DFT results

AuGa2 in P-3m1 was studied in AM05, where its E_form equals -0.14 eV per atom.

Within MACE-MPA-0 (machine-learned potential), tetragonal SnSi3Ge4 in I-42m, No. 121 is found to have an E_form of 0.06 eV per atom.

Within SCAN, In2AlN2Sb in P3m1 (remark: doubtful: it includes the strain energy of another functional's geometry) is found to have an E_form of -0.39 eV per atom.

Within DFT (PBEsol), YZnIn in Imma is found to have an E_form of -0.40 eV per atom.

tetragonal Sr2ScNbO6 in P4/mmm, No. 123 was studied in DFT (PBEsol), where its E_form equals -3.18 eV per atom.

Within DFT (PBEsol), orthorhombic BaGe in Cmcm, No. 63 is found to have an E_form of -0.65 eV per atom.

tetragonal Ba3Hf2TiO9 in P4/mmm, No. 123 was studied in DFT (PBEsol), where its E_form equals -3.32 eV per atom.

monoclinic In3AlO6 in Cm, No. 8 was studied in revTPSS (remark: doubtful: it includes the strain energy of another functional's geometry), where its E_form equals -1.83 eV per atom.

Within PBEsol+D3(BJ), Zn2InAl3O8 in Cm (remark: doubtful: it includes the strain energy of another functional's geometry) is found to have an E_form of -2.38 eV per atom.

rhombohedral NaLaTe2 in R-3m, No. 166 was studied in DFT (PBEsol), where its E_form equals -1.36 eV per atom.

Within DFT (PBEsol), monoclinic Zr4GeP7 in Pm, No. 6 is found to have an E_form of -1.05 eV per atom.

Within DFT (PBE), monoclinic Ti4Mo4C5 in Cm, No. 8 is found to have an E_form of -0.52 eV per atom.

monoclinic SnGeSb4Te8 in Cm, No. 8 was studied in PET-OMAD-S (machine-learned potential), where its E_form equals -0.05 eV per atom.

trigonal TiSi5C6 in P3m1, No. 156 was studied in DFT (PBEsol), where its E_form equals -0.20 eV per atom.

monoclinic SrCr2Mn2O8 in C2/m, No. 12 was studied in PBE+U, where its E_form equals -2.26 eV per atom.

rhombohedral ZnTlScO4 in R3m, No. 160 was studied in DFT (r2SCAN), where its E_form equals -2.06 eV per atom.

AlScCl6 in R3 was studied in PBE+D3(BJ), where its E_form equals -1.96 eV per atom.

Within PBE+U, rhombohedral Li2MgMn3O8 in R-3m, No. 166 is found to have an E_form of -2.21 eV per atom.

Within DFT (r2SCAN), orthorhombic NaLaZr2O6 in Imm2, No. 44 is found to have an E_form of -3.51 eV per atom.

orthorhombic WGePt in Amm2, No. 38 was studied in DFT (r2SCAN), where its E_form equals 0.11 eV per atom.

Within SCAN, hexagonal CdGa2SnO6 in P-6m2, No. 187 (remark: doubtful: it includes the strain energy of another functional's geometry) is found to have an E_form of -1.36 eV per atom.

Within SevenNet-0 (machine-learned potential), rhombohedral NaYF4 in R-3m, No. 166 is found to have an E_form of -3.62 eV per atom. When NaYF4 (alloy, P-6) is measured, the formation enthalpy is -2311 kJ/mol (298 K, oxide melt solution calorimetry).

V6BC3 in P-3m1 was studied in DFT (PBE), where its E_form equals -0.41 eV per atom.

GeCSe4 in C2 was studied in DFT (r2SCAN) (remark: doubtful: it includes the strain energy of another functional's geometry), where its E_form equals 0.28 eV per atom.